DFT results

We ran PET-OMat-S (machine-learned potential) on Mg2ZnBN3 (P63/mmc) and found that its bulk modulus K is 109 GPa.

When Pb3GeTeSSe2 (C2/m) is calculated with MACE-MPA-0 (machine-learned potential), the bulk modulus K is 44 GPa.

We ran N12 on In6N4PAs (P3m1) and found that its bulk modulus K is 93 GPa.

When LiSr2AgO4 (P4/mmm) is calculated with vdW-DF-C09, the bulk modulus K is 96 GPa.

We ran AM05 on YAuTe2 (P-3m1) (remark: doubtful: the cell is unstable against strain in DFT) and found that its bulk modulus K is 70 GPa.

We ran SevenNet-0 (machine-learned potential) on MgTi3Fe4 (R-3m) and found that its bulk modulus K is 150 GPa.

When C5H5F3GaN (P21/c) is calculated with HSE06+D3(BJ), the bulk modulus K is 12 GPa.

When Fe7Pt (I4/mmm) is calculated with SevenNet-0 (machine-learned potential), the bulk modulus K is 205 GPa.

We ran hybrid DFT (HSE06) on RbHSe (P21/m) and found that its bulk modulus K is 11 GPa.

We ran SevenNet-0 (machine-learned potential) on SrAl2ZrO6 (P4/mmm) and found that its bulk modulus K is 201 GPa.

When Li7Cu (Fmmm) is calculated with DFT (r2SCAN), the bulk modulus K is 19 GPa.

When Pd (Fm-3m) is calculated with DFT-PBEsol, the bulk modulus K is 205 GPa. In the lab, it shows a bulk modulus of 187 GPa (fcc).

When UAs (Pm-3m) is calculated with DFT-PBEsol, the bulk modulus K is 112 GPa. Experiment gives it a bulk modulus of 121.6 GPa (8-coordinate, high-pressure phase).

We ran EAM (force field) on Ti5Pt3 (P-4m2) and found that its bulk modulus K is 153 GPa.

We ran hybrid DFT (HSE06) on Ru3GaC (Pm-3m) (on the lattice of Co3GaC) and found that its bulk modulus K is 747 GPa.

We ran DFT-PBEsol on LaSb2O4Cl (P4/mmm) and found that its bulk modulus K is 79 GPa.

We ran SevenNet-l3i5 (machine-learned potential) on NaLi2MoF6 (R-3) and found that its bulk modulus K is 47 GPa.

When ScPt2Au (P4/mmm) is calculated with PET-OMAD-S (machine-learned potential), the bulk modulus K is 184 GPa.

We ran DFT (r2SCAN) on Ac2SeTeCl2 (P-3m1) and found that its bulk modulus K is 52 GPa.

When YGaO3 (Pm-3m) is calculated with vdW-DF-C09, the bulk modulus K is 194 GPa.

We ran PET-OMat-S (machine-learned potential) on ordered In0.4Ga0.6Sb (Cm) and found that its bulk modulus K is 40 GPa.

We ran HSE03+SOC on BeCu3S4 (P-43m) and found that its bulk modulus K is 86 GPa.

We ran PET-OMat-S (machine-learned potential) on MgAg2SiSSe3 (Cm) and found that its bulk modulus K is 50 GPa.

We ran DFT-PBEsol on Sc2O (P-3m1) and found that its bulk modulus K is 110 GPa.

We ran SevenNet-l3i5 (machine-learned potential) on MoRu2Co (Pmm2) and found that its bulk modulus K is 267 GPa.

We ran DFT (r2SCAN) on FeCo4Pt (F-43m) (using the NbCo4Pt cell parameters) and found that its bulk modulus K is 166 GPa.

When Sn3S5Te (P31m) is calculated with rev-vdW-DF2, the bulk modulus K is 32 GPa.

We ran DFT-PBEsol on ZnAl2SiN4 (I-42m) (using the ZnAl2GeN4 cell parameters) and found that its bulk modulus K is 168 GPa.

When ordered Ga0.2Al0.8N (I4/m) is calculated with PET-MAD-S 1.6 (machine-learned potential), the bulk modulus K is 253 GPa.

We ran DFT (r2SCAN) on GeTe (P63/mmc) and found that its bulk modulus K is 49 GPa. Experimentally, GeTe (R3m) has a bulk modulus of 36.7 GPa (resonant ultrasound spectroscopy at room temperature).

When Cs2PdIClBr2 (Pm) is calculated with DFT-PBEsol, the bulk modulus K is 9 GPa.

When Ta2Mn3Au (P63/mmc) is calculated with MACE-MPA-0 (machine-learned potential), the bulk modulus K is 217 GPa.